According to DFT (PBEsol), BaZrO3 (P4mm) (same cell size and shape as BaTiO3) has a mean distance to the nearest neighbour of 2.151 Å and a mean distance from the Zr site to its 6 nearest neighbours of 1.992 Å.
According to DFT (LDA), ZnGeO2 (Cmc2_1) (at a pressure of 4.5 GPa) has a volume of 10.8 Å³ per atom.
According to PET-OMat-S (machine-learned potential), Ti2AgCu (P4mm) (+1.5% biaxial strain in the (001) plane, other dimensions held) has an energy relative to the unstrained cell of 5.443 meV/atom and a mean in-plane stress, positive in tension of 3.559 GPa.
According to DFT (PBE), NaLiTaNbO6 (R3) ((10-10) in-plane biaxial strain of +2%, no out-of-plane cell relaxation) has a mean distance to the nearest neighbour of 1.977 Å, a shortest distance from Ta to its first shell of neighbours of 1.900 Å and a longest distance from Ta to its first shell of neighbours of 2.173 Å.
According to DFT (PBE), W4SeS7 (Cm) (-3.6% isotropic strain within the (100) plane) has a hole mass (harmonic mean over directions) of 0.835 m_e.
According to WC, TiNi2Al (Fm-3m) has a formation energy of -0.66 eV per atom.
At the DFT (PBEsol) level, Ga3AlAs4 (Pm) (+2% isotropic strain within the (001) plane) shows a volume of 23.7 Å³ per atom.
At the rev-vdW-DF2 level, L12 Pd3Sn (Pm-3m) (-0.5% uniaxial strain along [111]) shows a volume of 16.1 Å³ per atom. When unstrained Pd3Sn (Pm-3m) is measured, the volume is 15.71 Å³/atom (diffraction).